krypton (Kr) (Fm-3m, no. 225) by HSE06+D3 => lattice parameter a 6.021 Å, ρ 2.551 g cm⁻³, average nearest-neighbor distance 4.257 Å, closest interatomic contact involving krypton 4.257 Å [measured: a = 5.721 Å (fcc, 58 K); Kr (solid, Fm-3m): density = 3.09 g/cm³ (solid, cryogenic)]
TiCd6O8 (Fm-3m, no. 225) by HSE => lattice parameter a 9.330 Å, ρ 6.954 g cm⁻³, average nearest-neighbor distance 2.172 Å, shortest Cd–X distance (X in the first shell) 2.333 Å, maximum first-shell bond length around cadmium 2.358 Å
cubic perovskite SrNbO3 (Pm-3m) by r²SCAN => lattice parameter a 4.038 Å, ρ 5.762 g cm⁻³, average nearest-neighbor distance 2.186 Å, shortest Sr–X distance (X in the first shell) 2.856 Å, maximum first-shell bond length around strontium 2.856 Å [measured: a = 4.023 Å (cubic perovskite)]
Al5Cu2NiIr2 (Cm, no. 8) by r²SCAN => lattice parameter a 11.96 Å, unit cell dimension b 4.141 Å, lattice constant c 6.881 Å, ρ 8.222 g cm⁻³, average nearest-neighbor distance 2.453 Å, conventional unit-cell parameter β 123.3 degrees
RuCuCe2Si2 (P-4m2, no. 115), biaxial ε_∥ = -1.5%, (001) plane by GGA-PBEsol => lattice parameter a 3.996 Å, lattice constant c 6.837 Å, ρ 7.622 g cm⁻³, average nearest-neighbor distance 2.614 Å, shortest Si–X distance (X in the first shell) 2.426 Å, maximum first-shell bond length around silicon 2.426 Å
ordered InSb0.5As0.5 (P-4m2, no. 115), uniaxially strained by +0.5% along [110] by r²SCAN => lattice parameter a 4.499 Å, lattice constant c 12.60 Å, ρ 5.552 g cm⁻³, average nearest-neighbor distance 2.731 Å, shortest Sb–X distance (X in the first shell) 2.811 Å, maximum first-shell bond length around antimony 2.813 Å
Cu6Ni5Mn (Immm, no. 71) by r²SCAN => lattice parameter a 3.541 Å, unit cell dimension b 7.141 Å, lattice constant c 10.63 Å, ρ 9.012 g cm⁻³, average nearest-neighbor distance 2.480 Å, shortest Ni–X distance (X in the first shell) 2.471 Å
Co4MoTi5 (P4/mmm, no. 123), biaxial ε_∥ = +0.75%, (001) plane by r²SCAN => lattice parameter a 3.054 Å, lattice constant c 14.59 Å, ρ 6.969 g cm⁻³, average nearest-neighbor distance 2.587 Å, shortest Ti–X distance (X in the first shell) 2.543 Å, maximum first-shell bond length around titanium 3.111 Å
CrPt2Cd (P4/mmm) by r²SCAN => lattice parameter a 2.847 Å, lattice constant c 7.738 Å, ρ 14.68 g cm⁻³, average nearest-neighbor distance 2.722 Å, shortest Pt–X distance (X in the first shell) 2.680 Å, maximum first-shell bond length around platinum 2.909 Å
Ni3Pt2Si4 (P3m1, no. 156) by r²SCAN => lattice parameter a 3.621 Å, lattice constant c 11.01 Å, ρ 9.014 g cm⁻³, average nearest-neighbor distance 2.321 Å
Cr5Fe3 (Cmmm) by GGA-PBEsol => lattice parameter a 5.655 Å, unit cell dimension b 7.932 Å, lattice constant c 3.904 Å, ρ 8.108 g cm⁻³, average nearest-neighbor distance 2.404 Å
Ge3O4 (Pbam, no. 55) by r²SCAN => lattice parameter a 7.400 Å, unit cell dimension b 8.436 Å, lattice constant c 2.911 Å, ρ 5.152 g cm⁻³, average nearest-neighbor distance 1.927 Å, shortest O–X distance (X in the first shell) 1.907 Å
C4Cl3CoO4Si (R3, no. 146), P = 1.5 GPa by HSE06+D3 => lattice parameter a 9.591 Å, lattice constant c 8.632 Å, ρ 2.213 g cm⁻³, average nearest-neighbor distance 1.467 Å, shortest C–X distance (X in the first shell) 1.134 Å, maximum first-shell bond length around carbon 1.141 Å
tantalum monophosphide (TaP) (I41md, no. 109) by r²SCAN => lattice parameter a 3.321 Å, lattice constant c 11.42 Å, ρ 11.18 g cm⁻³, average nearest-neighbor distance 2.526 Å, shortest Ta–X distance (X in the first shell) 2.526 Å, maximum first-shell bond length around tantalum 2.534 Å [measured: a = 3.319, c = 11.341 Å (NbAs type), density = 10.9 g/cm³ (NbAs type)]
Al3Y2Si2 (C2/m, no. 12) by r²SCAN => lattice parameter a 10.17 Å, unit cell dimension b 4.041 Å, lattice constant c 6.614 Å, ρ 3.925 g cm⁻³, average nearest-neighbor distance 2.636 Å, conventional unit-cell parameter β 101.2 degrees [measured: a = 10.22, b = 4.035, c = 6.617 Å (X-ray diffraction, on the paper's own axes)]
Co10WNb (P312, no. 149) by r²SCAN => lattice parameter a 4.401 Å, lattice constant c 8.288 Å, ρ 10.34 g cm⁻³, average nearest-neighbor distance 2.497 Å, shortest Co–X distance (X in the first shell) 2.464 Å, maximum first-shell bond length around cobalt 2.609 Å